Computed values

fcc Ca (Fm-3m) / AM05 / Debye temperature from elastic wave velocities 220.7 K [measured: Debye temperature = 234 K (fcc, 0 K, calorimetric)]
α-Zr (P63/mmc) / GGA-PBEsol / Debye temperature from elastic wave velocities 254.9 K [measured: Debye temperature = 289 K (hcp)]
CoGa2Ru (P4/mmm) / GGA-PBEsol / Debye temperature from elastic wave velocities 449.4 K
zinc-blende GaSb, -1% [001] uniaxial strain / GGA-PBEsol / Debye temperature from elastic wave velocities 255.3 K [measured: unstrained GaSb (F-43m): Debye temperature = 267 K]
SnSiO3 (R-3) / GGA-PBEsol / Debye temperature from elastic wave velocities 395.9 K
wurtzite GaN, -0.75% equibiaxial strain in (0001) / GGA-PBEsol / Debye temperature from elastic wave velocities 616.5 K [measured: unstrained GaN (wurtzite, P63mc): Debye temperature = 600 K]
HfNbSi2 (R-3m) / r²SCAN / Debye temperature from elastic wave velocities 361.5 K
AsMo2P (P-6m2) / r²SCAN / Debye temperature from elastic wave velocities 534.2 K
AlBAs2 (R3m), -1.5% biaxial strain in the (0001) plane / GGA-PBEsol / Debye temperature from elastic wave velocities 476.3 K
AlGaHgS4 (I-4) / PET-OMAD-S (machine-learned potential) / Debye temperature from elastic wave velocities 266.4 K
CsCl-type CuY / r²SCAN / Debye temperature from elastic wave velocities 296.8 K [measured: CuY (Pnma): Debye temperature = 260 K (calorimetric, calorimetry 2-80 K)]
zinc-blende OZn / PET-OMAD-S (machine-learned potential) / Debye temperature from elastic wave velocities 382.7 K [measured: OZn (zincite, P63mc): Debye temperature = 410 K (polycrystal, 298 K, from elastic constants, 99% dense)]